Q: What does PBE0 give for Be3CdZn2Te6 in P3m1?
A: The theoretical band-gap energy is 2.77 eV.

Task: estimate the GGA-PBEsol result for Rh3Zn2Sb in P-3m1 (+3% uniaxial strain along [11-20]).
Answer: min. optical phonon freq. at Γ (imag. as negative) 92.14 1/cm

Q: What does MS-PBEl give for Ca3Ga2O6 in No. 139?
A: The average electron effective mass is 0.35 mₑ.

Q: What does LDA give for NbW3S8 in No. 166 (remark: doubtful: it includes the strain energy of another functional's geometry)?
A: The ΔH_mix relative to NbS2 (R-3m) and WS2 (R-3m) is -9.366 meV atom⁻¹.

Task: estimate the GGA-PBEsol result for ordered MgZnSn0.5Ge0.5O4 in No. 12 (remark: without LO-TO splitting).
Answer: ω_max(Γ) 659 1/cm

Q: What does r²SCAN+D3(BJ)-ATM give for Pt3CuAl2 in No. 156 (+2.4% (0001) biaxial strain)?
A: The theoretical band-gap energy is 0.00 eV.

Q: What does HSE give for ordered Mg0.5Hg0.5GeTe2 in No. 10?
A: The theoretical band-gap energy is 0.00 eV.

Q: What does GGA-PBEsol give for PdSe2 (palladium diselenide) in No. 14 (under an applied pressure of 2 GPa) (remark: without LO-TO splitting)?
A: The ω_max(Γ) is 228 1/cm.
When PdSe2 (orthorhombic puckered pentagonal layered, Pbca) at ambient pressure is measured, the highest zone-centre phonon is 271.5 cm⁻¹ (300 K, Raman).